compound  symmetry  system  method  remark  result  experiment
HfZr3O8  P-42m  -1% biaxial strain in the (001) plane  PET-OMat-S (machine-learned potential)  -  volume 11 A^3/atom  -
Ge₄SSeTe₂  Pm  (001) biaxial strain, ε = -1%  rev-vdW-DF2  -  lattice parameter a 4.415 Å; b lattice parameter 3.972 Å; c-axis length 11.45 Å; density ρ 5.433 g/cm³; average nearest-neighbor distance ⟨d$_{NN}$⟩ 2.578 Å; distance from tellurium to the closest atom in its first coordination shell 2.767 Å  -
Ag$_4$TeO$_5$  No. 2  -  DFT (PBEsol)  -  longest Ag–neighbour distance in the first coordination sphere 2.583 Å  -
alpha-quartz SiO2  P3221  +1% biaxial strain in the (0001) plane  HSE06@PBE  -  computed energy band gap 7.6 eV  unstrained SiO2 (quartz, P3121): band gap 9.0 eV (approximate)
InBGaAl$_2$N$_5$  No. 160  -  DFT (PBEsol)  -  m$_e$* 0.28 m₀  -
CrMoO6  P4mm  -  PBE+U  -  volume 15 A^3/atom  -
Cd$_3$Zn$_3$S$_5$Se  No. 156  +2% uniaxial strain along [11-20]  HSE06@PBE  -  computed energy band gap 2.2 eV  -
MnFe$_2$Ni$_9$  No. 123  -  DFT (PBE)  -  volume 11 A^3/atom  -
AgHgO  No. 123  at 2.5 GPa  DFT (PBEsol)  -  volume 17 A^3/atom  -
Cd$_4$ZnHgTe$_6$  No. 6  +0.75% uniaxial strain along [010]  r2SCAN+D3(BJ)  -  hole effective mass (harmonic mean over directions) 0.192 m₀  -
Si3As3N  P63/m  -1.5% biaxial strain in the (0001) plane  DFT-LDA  doubtful: the gap is so narrow that the bands may be crossed or inverted  computed minimum direct band gap 1.150 eV  -
calcite-type NiCO$_3$  -  -  DFT (PBE)  -  largest atomic spin magnetic moment 1.550 μ_B  ordered moment 1.9 μB (for Ni, at 4.5 K, by neutron diffraction, on a powder)
Zn$_2$SeTe  No. 156  -  DFT-LDA  without LO-TO splitting  highest Γ-point phonon frequency 223 cm-1  -
Pb2HfZrO6  P4/mmm  -  DFT (PBEsol)  -  formation energy -2.5 eV atom⁻¹  -
hexagonal close-packed Al  -  started as hcp  DFT-LDA  -  volume 16 A^3/atom  Al (Fm-3m): volume 16.41 Å³/atom (diffraction)
Ga2PAs  P3m1  -  PBE+D3(BJ)  without LO-TO splitting  highest Γ-point phonon frequency 355 cm-1  -
NiFe  No. 166  -  DFT (PBE)  -  density ρ 8.408 g/cm³; average nearest-neighbor distance ⟨d$_{NN}$⟩ 2.513 Å; lattice parameter a 2.513 Å; c-axis length 12.41 Å; average distance from the Fe site to its 12 nearest neighbors 2.520 Å  NiFe (tetrataenite, P4/mmm): density 8.28 g/cm³
V$_3$CrO$_8$  No. 65  +0.5% biaxial strain in the (001) plane  DFT (PBEsol)  -  near-Fermi-level density of states (DOS, window half-width ≈ 0.4 eV) 0.462 states/eV per atom; spin polarization near the Fermi level 63.65 %; largest atomic spin magnetic moment 2.001 μ_B; elastic strain energy 0.578 meV atom⁻¹; average in-plane stress (tensile positive) 2.007 GPa  -
Sn$_2$Ge$_2$STe$_3$  No. 8  -  PET-MAD-S 1.6 (machine-learned potential)  without LO-TO splitting  highest Γ-point phonon frequency 211 cm-1  -
Zr$_2$GeSn  No. 156  -  DFT (PBEsol)  doubtful: it includes the strain energy of another functional's geometry  formation energy 0.0 eV atom⁻¹  -
NdCoIn$_3$  No. 62  -  DFT (PBE)  -  volume 23 A^3/atom  -
Mg$_5$ZnS$_6$  No. 12  -1% uniaxial strain along [100]  r2SCAN meta-GGA  -  volume 17 A^3/atom  -
δ′-NbN  -  +3% uniaxial strain along [0001]  rVV10  -  near-Fermi-level density of states (DOS, window half-width ≈ 0.2 eV) 0.200 states/eV per atom; mean magnitude of the group velocity on the Fermi surface 3.568 10⁵ m/s; elastic strain energy 15.95 meV atom⁻¹; longitudinal stress in uniaxial tension (+) or compression (−) 15.66 GPa  -
Cs$_2$SnBrI$_5$  No. 107  +2.4% biaxial strain in the (001) plane, other dimensions held  DFT (PBEsol)  -  elastic strain energy 2.929 meV atom⁻¹; average in-plane stress (tensile positive) 0.470 GPa  -
2H-CuInO2  P63/mmc  -  DFT (PBEsol)  -  lattice parameter a 3.310 Å; c-axis length 11.54 Å; density ρ 6.380 g/cm³; average nearest-neighbor distance ⟨d$_{NN}$⟩ 1.915 Å  -
Nb$_2$Mo$_4$IrPt  No. 6  +1.6% uniaxial strain along [010], other dimensions held  DFT (PBEsol)  -  near-Fermi-level density of states (DOS, window half-width ≈ 0.2 eV) 1.138 states/eV per atom  -
GeBi$_2$Se$_4$  No. 166  -  rev-vdW-DF2  -  volume 26 A^3/atom  -
ZnGeN$_2$  No. 156  +0.8% biaxial strain in the (10-10) plane  DFT (PBE)  -  elastic strain energy 1.289 meV atom⁻¹; average in-plane stress (tensile positive) 2.224 GPa  -
ReO3-type FeF$_3$  No. 221  -0.8% biaxial strain in the (001) plane  DFT (PBEsol)  -  density ρ 3.301 g/cm³; average nearest-neighbor distance ⟨d$_{NN}$⟩ 1.920 Å; distance from iron to the closest atom in its first coordination shell 1.915 Å; longest Fe–neighbour distance in the first coordination sphere 1.935 Å; perpendicular strain ε$_⊥$ along the (001) normal 0.220 %  unstrained FeF3 (D0_12, R-3c): density 3.52 g/cm³
Cr3AlB4  Pmmm  -  DFT (PBEsol)  -  lattice parameter a 2.902 Å; b lattice parameter 2.919 Å; c-axis length 8.039 Å; density ρ 5.516 g/cm³; average nearest-neighbor distance ⟨d$_{NN}$⟩ 1.948 Å; distance from boron to the closest atom in its first coordination shell 1.730 Å  a = 2.96, b = 2.98, c = 8.01 Å (diffraction, on the paper's own axes)
HfTiO4  P21212  -  r2SCAN meta-GGA  -  lattice parameter a 4.699 Å; b lattice parameter 5.081 Å; c-axis length 5.624 Å; density ρ 7.181 g/cm³; average nearest-neighbor distance ⟨d$_{NN}$⟩ 1.956 Å  HfTiO4 (Pbcn): density 7.21 g/cm³
TiSn$_3$Se$_8$  No. 12  +2% biaxial strain in the (100) plane  r2SCAN+D3(BJ)  -  longest Sn–neighbour distance in the first coordination sphere 2.759 Å; perpendicular strain ε$_⊥$ along the (100) normal -2.332 %  -